Crystal & Space group & Case & Theory & Remark & Result & expt. \\
\hline
Li2NbO6Ta & C2 & - & GGA-PBE & doubtful: it includes the strain energy of another functional's geometry & formation energy per atom -2.6 eV per atom & - \\
CHfMoN & P3m1 & - & MACE-MPA-0 (machine-learned potential) & without LO-TO splitting & ω_max(Γ) 534 cm-1 & - \\
Al2In2S3Se & Pm & +1.5% (010) biaxial strain, out-of-plane dimension fixed & DFT-LDA & - & m_e* 0.35 mₑ & - \\
FeLiO4P & I-4 & ferromagnetic (001) sheets with alternating magnetization & GGA-PBEsol & doubtful: the gap is so narrow that the bands may be crossed or inverted & theoretical bandgap 0.1 eV & - \\
GeMg2O4 & P-3m1 & +1.6% uniaxial strain parallel to [11-20] & rigid-ion Morse (force field) & - & V/N 11 Å3/atom & unstrained GeMg2O4 (Fd-3m): volume = 10.01 Å³/atom (diffraction) \\
CoCr4O8Zn & F-43m & - & r2SCAN meta-GGA & - & theoretical gap between occupied and unoccupied bands at the sampled k-points (may overestimate the band gap, reported as 0 below 0.1 eV) 1.58 eV & - \\
CNTi2 & R-3m & -3% (0001) biaxial strain, out-of-plane dimension fixed & GFN1-xTB (tight binding) & - & ΔE vs. the undeformed cell 32.36 meV/atom; mean in-plane stress σ_∥ (positive = tensile) -20.05 GPa & - \\
W2SSeTe2 & P3m1 & +1.5% biaxial strain in the (0001) plane & SevenNet-0+D3(BJ) (machine-learned potential) & - & lowest q = 0 optical phonon frequency ν_opt (minus sign if imaginary) 15.09 cm-1 & - \\